Calculated properties

Q: What does PBEsol give for bismuth replacing titanium (Bi(Ti)) in a sheet of HfZrTiSe6 (1 out of 4)?
A: The WF is 5.71 eV.

Task: estimate the rev-vdW-DF2 result for an isolated sheet of 1T'-MoTe2 (thickness 1 layer).
Answer: WF 4.65 eV
When MoTe2 (1T' (monoclinic), P21/m) is measured, the work function is 4.5 eV (film, UPS).

Task: estimate the PBE result for a (100) slab of SnBi (~9 Å thick, outermost Sn replaced by Pb).
Answer: WF 3.95 eV

Task: estimate the PBE result for a CoPdSi2(001) slab (space group P2_1) (9.3-Å-thick slab).
Answer: WF 4.72 eV

Task: estimate the r2SCAN result for a CdNiSe2(11-20) slab (space group R3m) (6.1-Å-thick slab) (remark: doubtful).
Answer: WF 5.39 eV

Task: estimate the PBE result for a CdSb4(001) slab (space group P2_1/c) (9.1-Å-thick slab).
Answer: WF 4.71 eV

Task: estimate the r2SCAN result for an isolated sheet of MgSiTe3 (space group R3m) (2-layer) (remark: doubtful).
Answer: WF 5.86 eV

Q: What does PBEsol give for the (001) surface of tetragonal WSi2 (space group I4/mmm) (15.6 Å film)?
A: The WF is 4.56 eV.
Measurements on WSi2 (I4/mmm) find a work function of 4.7 eV (approximate mid-value of reported values).

Task: estimate the PBEsol result for a CoNi2Si6(11-20) slab (space group P-3m1) (7.5-Å-thick slab).
Answer: WF 4.94 eV

Q: What does PBEsol give for a (111) slab of Mo (~8 Å thick, outermost Mo replaced by Fe)?
A: The WF is 4.40 eV.

Task: estimate the r2SCAN result for a HfTi2(100) slab (space group C2/m) (4.8-Å-thick slab).
Answer: WF 4.26 eV

Task: estimate the PW91 result for an orthorhombic WP2(100) slab (9.5-Å-thick slab).
Answer: WF 4.89 eV